Calculated properties

crystal; space group; case; method; remark; result; measured
TiGa7; Fm-3m; -; SevenNet-l3i5 (machine-learned potential); -; B0 74 GPa; -
CBrN; P4/nmm; P = 0.5 GPa; vdW-DF3-opt1; -; lowest zone-center optical phonon frequency (negative if imaginary) 72.13 cm-1; -
Ca2TiSnO6; Fm-3m; -; MACE-MPA-0 (machine-learned potential); -; lowest zone-center optical phonon frequency (negative if imaginary) -222.3 cm-1; -
HfFe2Pd9; P4/mmm; ε_biax = +2% in the (110) plane, all other strains zero; mTASK; -; magnetic moment per atom 0.8 Bohr magnetons per atom; -
Hf3Ru4Zn; R-3m; -; GGA-PBEsol; -; lowest zone-center optical phonon frequency (negative if imaginary) 96.21 cm-1; -
Rh8Co; I4/mmm; P = 2 GPa; GGA-PBEsol; -; "unit cell dimension a 7.949 Å; c-axis length 3.745 Å; mass density 12.38 g/cm3; nearest-neighbor distance averaged over all atoms 2.626 Å; minimum first-shell distance around Co 2.632 Å; longest Co–neighbour distance in the first coordination sphere 2.634 Å"; -
Cr2TiW2N5; P3m1; -; GGA-PBEsol; -; "unit cell dimension a 2.797 Å; c-axis length 13.49 Å; mass density 10.71 g/cm3; nearest-neighbor distance averaged over all atoms 2.085 Å; minimum first-shell distance around Ti 2.126 Å; longest Ti–neighbour distance in the first coordination sphere 2.165 Å"; -
nickel(II) oxide; Pca21; at the lattice parameters of SnO; rev-vdW-DF2+SOC; -; theoretical band gap 0.0 eV; unstrained NiO (Fm-3m): band gap 3.55 eV (dip-coated, fired at 400 C)
C15 ScAl2; Fd-3m; -; GGA-PBEsol; -; volume 18 Å³ per atom; -
C26H10N4; P-1; P = 2 GPa; DFT-LDA; -; theoretical band gap 0.4 eV; -
Mn8Zn; I4/mmm; -; PET-OMat-S (machine-learned potential); without LO-TO splitting; maximum zone-center phonon frequency (no LO-TO splitting) 293 cm-1; -
CoAg4Cu3; P3m1; -1.5% biaxial strain in the (10-10) plane; MACE-MPA-0 (machine-learned potential); -; "strain-induced change in total energy 3.324 meV atom⁻¹; average in-plane normal stress (+ tensile, − compressive) -2.401 GPa"; -
CaGe4O9; C2; -; G0W0+BSE; -; refractive index at 589 nm including excitonic effects 1.856; -
zircon-type ytterbium arsenate; -; ε_[001] = +3%, uniaxial; HSE; -; volume 13 Å³ per atom; unstrained YbAsO4 (I41/amd): volume 12.64 Å³/atom (293 K, diffraction)
delta-tantalum nitride; Fm-3m; -; r²SCAN; doubtful; average band velocity magnitude at EF 9.870 10⁵ m/s; -
Cs2K2HgSb2; R-3m; -; r²SCAN; -; E_f -0.6 eV per atom; -